First-principles data

3C-SiC by r²SCAN+rVV10 => rigidity modulus 203 GPa, Young's modulus (Y) 470 GPa [observed: shear modulus 192 GPa (zinc blende (3C, beta), quoted earlier experiment), Young's modulus 410 GPa (beta, ceramic, sintered)]
AlNi6Ta (P63/mmc, no. 194) by r²SCAN => rigidity modulus 108 GPa, Young's modulus (Y) 280 GPa
Sn2Ru3Nb2 (R3m, no. 160) by r²SCAN => rigidity modulus 91 GPa, Young's modulus (Y) 238 GPa
Zr3TiO8 (P1) by r²SCAN+rVV10 => rigidity modulus 80 GPa, Young's modulus (Y) 213 GPa
Sn4Mn4La3 (Immm, no. 71) by r²SCAN => rigidity modulus 45 GPa, Young's modulus (Y) 109 GPa
FeAl15Sb12As4 (R3m) by r²SCAN+rVV10 => rigidity modulus 32 GPa, Young's modulus (Y) 82 GPa
Cd4Te6O13Cl6 (P-1, no. 2) by r²SCAN+rVV10 => rigidity modulus 19 GPa, Young's modulus (Y) 48 GPa
La4Sn5Si2 (P2/m) by r²SCAN => rigidity modulus 34 GPa, Young's modulus (Y) 86 GPa
ZnAu2SnTe3S (Cc) by r²SCAN+rVV10 => rigidity modulus 12 GPa, Young's modulus (Y) 32 GPa
BiSbS3 (Pnma, no. 62) by r²SCAN+D4 => rigidity modulus 18 GPa, Young's modulus (Y) 46 GPa
ScGe (Cmcm, no. 63) by r²SCAN => rigidity modulus 64 GPa, Young's modulus (Y) 157 GPa
In5Hf3 (Cmmm, no. 65) by r²SCAN => rigidity modulus 49 GPa, Young's modulus (Y) 126 GPa
In3Ca (Pm-3m, no. 221) by r²SCAN+rVV10 => rigidity modulus 28 GPa, Young's modulus (Y) 69 GPa
ScAg3Zn8 (P3m1) by LDA => rigidity modulus 34 GPa, Young's modulus (Y) 93 GPa
PtMo5Ta6 (Immm, no. 71) by r²SCAN => rigidity modulus 107 GPa, Young's modulus (Y) 280 GPa
BiAg2RaSb (P4/nmm, no. 129) by r²SCAN+rVV10 => rigidity modulus 21 GPa, Young's modulus (Y) 56 GPa
RbNa5As2 (P3m1) by r²SCAN+rVV10 => rigidity modulus 11 GPa, Young's modulus (Y) 27 GPa
AgSmAs2 (Pnma, no. 62) by r²SCAN => rigidity modulus 47 GPa, Young's modulus (Y) 120 GPa
CrScC2 (P63/mmc, no. 194) by r²SCAN+rVV10 => rigidity modulus 143 GPa, Young's modulus (Y) 345 GPa
ZnPd3La4 (Pmm2, no. 25) by r²SCAN => rigidity modulus 12 GPa, Young's modulus (Y) 34 GPa
Ba2PtCu (R3m) by r²SCAN => rigidity modulus 7 GPa, Young's modulus (Y) 18 GPa
AgSn3Te4 (R-3m) by r²SCAN+rVV10 => rigidity modulus 15 GPa, Young's modulus (Y) 41 GPa
ordered Mg0.25Cd0.25Zn0.5O (I-42m, no. 121) by r²SCAN+rVV10 => rigidity modulus 33 GPa, Young's modulus (Y) 92 GPa
Ti3ON (R3c) by LDA => rigidity modulus 133 GPa, Young's modulus (Y) 339 GPa
ordered InAs0.875P0.125 (F-43m, no. 216) by r²SCAN+rVV10 => rigidity modulus 29 GPa, Young's modulus (Y) 76 GPa
NaSnHPO4F (P21/c, no. 14) by r²SCAN+rVV10 => rigidity modulus 22 GPa, Young's modulus (Y) 55 GPa
Li4Ni3Ti3O16Te2 (Cm, no. 8) by r²SCAN+U => rigidity modulus 64 GPa, Young's modulus (Y) 162 GPa
Li2Ba2Zn15 (R-3m) by r²SCAN+rVV10 => rigidity modulus 33 GPa, Young's modulus (Y) 83 GPa
Ti8Si (I4/mmm, no. 139) by r²SCAN => rigidity modulus 50 GPa, Young's modulus (Y) 132 GPa
cubic antiperovskite PbCa3O by r²SCAN+rVV10 => rigidity modulus 52 GPa, Young's modulus (Y) 121 GPa
GaZr4C3 (P63/mmc, no. 194) by GGA-PBEsol => rigidity modulus 122 GPa, Young's modulus (Y) 296 GPa
full-Heusler InCrCo2 by r²SCAN => rigidity modulus 69 GPa, Young's modulus (Y) 176 GPa